Computed values

Compound & Symmetry & experimental value & Method & Cell volume per atom [Å³/atom] \\
\hline
Pa2Co6B & Fm-3m & - & r2SCAN & 13 \\
La2Rh4Ga3 & Cmce & - & r2SCAN & 18 \\
ZrHfSb & No. 139 & - & r2SCAN & 22 \\
full-Heusler SnPd₂Sc & - & volume = 17.19 Å³/atom (diffraction) & r2SCAN & 18 \\
CdBa₂S₃ & No. 62 & volume = 27.77 Å³/atom (diffraction) & r2SCAN+rVV10 & 28 \\
chekhovichite (Bi₂Te₄O₁₁) & - & volume = 15.40 Å³/atom (diffraction) & r2SCANh & 16 \\
CuLaOS & No. 129 & volume = 17.00 Å³/atom (diffraction) & HSE06 & 17 \\
Al₃Hf₃N & No. 227 & - & r2SCAN & 16 \\